DFT results

According to r2SCAN meta-GGA, Sn4Co4Pa3Th [P-62m] has a cell volume per atom of 20 Å³/atom. According to r2SCAN+rVV10, BaPTe3 [P21/c] has a net spin moment of 0.0 Bohr magnetons per atom. At the anisotropic Eliashberg theory in PBEsol level, CdAu2Zr [Fm-3m] shows a Tc (aniso. Eliashberg) of 0.5 K. According to r2SCAN meta-GGA, Rh4CsP3 [P4/mmm] has a net spin moment of 0.0 Bohr magnetons per atom. At the r2SCAN+rVV10 level, SrLiAs [Pnma] shows a cell volume per atom of 23 Å³/atom. Measurements on SrLiAs (Pnma) find a volume of 23.13 Å³/atom (295 K, diffraction). According to an independent-particle absorption spectrum with spin-orbit coupling (PBE, with HSE06's shift), OsMg2H6 [R-3] (gap: HSE06, wavelength: 532, thickness: 500) has a calculated blueshift of the optical absorption onset from the electronic band gap, spin–orbit effects included of 0.43 eV, a variation of the optical absorption onset with polarisation (SOC included) of 0.03 eV, an absorption coefficient at 532 nm with SOC of 0.00 per μm, an upper limit of solar power conversion efficiency (PCE) for a 500 nm film with SOC included of 0.0 %, an index of refraction at λ = 532 nm with spin–orbit interaction of 2.31 and a double refraction at a wavelength of 532 nm with spin-orbit effects included of 0.000. At the r2SCAN, of the electrons alone, at long wavelengths level, La7Li4Sb5O24 [R3] shows a n of 2.072 and a refractive index anisotropy (Δn) of 0.069. According to r2SCAN, of the electrons alone, at long wavelengths, LiSbF6 [R-3] has a n of 1.424 and a refractive index anisotropy (Δn) of 0.001. According to r2SCAN meta-GGA, Ga3Si5P2 [Pmm2] has a formation energy from the elements of -0.2 eV atom⁻¹. At the r2SCAN+D4 level, BiI2Br [Pnma] shows a conduction-band effective mass of 0.71 m_e. At the r2SCAN+rVV10 level, Cd3TeO6 [P21/c] shows a formation energy from the elements of -1.4 eV atom⁻¹. According to r2SCAN+rVV10, Cu4RbS3 [Cmcm] has a ρ_calc of 4.78 g cm⁻³, an energy above the lowest-energy combination of other phases of 37 meV atom⁻¹, a cohesive energy (E_coh) of 3.82 eV atom⁻¹ and an electronic DOS g(EF) of 0.28 per eV per atom. Experimentally, Cu4RbS3 (tetragonal, P4/mmm) has a density of 4.975 g/cm³ (X-ray density). At the r2SCAN meta-GGA level, Li2PdH3 [Pmma] shows a formation energy from the elements of -0.4 eV atom⁻¹. According to r2SCAN+rVV10, PbSb2O6-type SrSb2O6 [P-31m] has a formation energy from the elements of -2.1 eV atom⁻¹. At the r2SCAN, of the electrons alone, at long wavelengths level, ZnCdMgP2 [P3m1] shows a n of 3.205 and a refractive index anisotropy (Δn) of 0.175. According to PBEsol, from the optical spectrum, Cu2BaSi [R-3m] (wavelength: 555, thickness: 10) has a Drude plasma energy ħω_p of 4.68 eV. According to r2SCAN meta-GGA, SnGaCa [P-6m2] has a ρ_calc of 4.86 g cm⁻³, an energy above the lowest-energy combination of other phases of 37 meV atom⁻¹, a cohesive energy (E_coh) of 3.29 eV atom⁻¹ and an electronic DOS g(EF) of 0.22 per eV per atom. According to r2SCAN+rVV10, CuCsBr4 [P21/c] has a cell volume per atom of 34 Å³/atom. At the r2SCAN meta-GGA level, OsLaSi [P213] shows a formation energy from the elements of -0.5 eV atom⁻¹. According to HSE06 hybrid DFT, Zr2MgCaN4 [I-4m2] has a calculated band-gap energy of 1.2 eV. At the r2SCAN+rVV10 level, SnSr2S4 [Ama2] shows a ρ_calc of 3.75 g cm⁻³, an energy above the lowest-energy combination of other phases of 20 meV atom⁻¹ and a cohesive energy (E_coh) of 4.46 eV atom⁻¹. In the lab, SnSr2S4 (orthorhombic) shows a density of 3.76 g/cm³ (X-ray density). According to r2SCAN, from the optical spectrum, CuLi4H3 [R-3m] has a Drude plasma energy ħω_p of 4.23 eV. At the r2SCAN+rVV10 level, Ti2PdBaO6 [Cmmm] shows a formation energy from the elements of -2.7 eV atom⁻¹. At the r2SCAN+rVV10 level, Hg2BaO2 [Cmcm] shows a calculated minimum vertical gap between the valence and conduction bands of 2.49 eV. At the r2SCAN meta-GGA level, Th2C [Fd-3m] shows a max. atomic moment of 0.06 μB, a magnetisation μ0M of 0.09 T and a modulus of the electron spin polarization P(EF) of 21 %. According to r2SCAN meta-GGA, Be4Ba15O12Te7 [P-3m1] has a cell volume per atom of 31 Å³/atom. At the r2SCAN+D4 level, Hg2BO3 [P-1] shows a ρ_calc of 7.88 g cm⁻³ and an energy above the lowest-energy combination of other phases of 69 meV atom⁻¹. According to HSE06 hybrid DFT, AlHg2PSe2 [Cc] has a cell volume per atom of 26 Å³/atom. At the r2SCAN+rVV10 level, RaTeI [P21/c] shows a net spin moment of 0.0 Bohr magnetons per atom. According to r2SCAN+rVV10, CsHg2Cl5 [P31m] (remark: without LO-TO splitting) has a highest phonon wavenumber at q = 0 (without LO–TO splitting) of 292 cm⁻¹. At the r2SCAN meta-GGA level, Y2YbLa2 [R-3m] shows a ρ_calc of 5.79 g cm⁻³, a cohesive energy (E_coh) of 3.58 eV atom⁻¹ and an electronic DOS g(EF) of 1.136 per eV per atom. According to DD-r2SCANH with spin-orbit coupling, YLiS2 [R-3m] has a minimum direct energy gap less the fundamental gap with the dielectric-dependent hybrid DD-r²SCANH of 1.11 eV.